First-principles data

PbB2HfS6 (R-3) | DFT (PBEsol) | bulk modulus B0: 59 GPa
NaPt2Te3 (R-3m) | DFT (PBEsol) | bulk modulus B0: 29 GPa
zinc-blende HgTe | PET-OMAD-S (machine-learned potential) | bulk modulus B0: 37 GPa [observed: bulk modulus 42.3 GPa]
monoclinic BrCl2CsSn (Cm, monoclinic) | PET-MAD-S 1.6 (machine-learned potential) | bulk modulus B0: 13 GPa
NbWIrCu (Pmm2) | PET-OMat-S (machine-learned potential) | bulk modulus B0: 234 GPa
tetragonal BeS2Zn (P-4m2, tetragonal) | DFT (PBEsol) | bulk modulus B0: 88 GPa
orthorhombic FeGaInMn (Pmmm, orthorhombic) | HSE06 hybrid DFT | bulk modulus B0: 79 GPa
orthorhombic HgO6Pt3 (Cmmm, orthorhombic) | PET-OMat-S+D3(BJ) (machine-learned potential) | bulk modulus B0: 195 GPa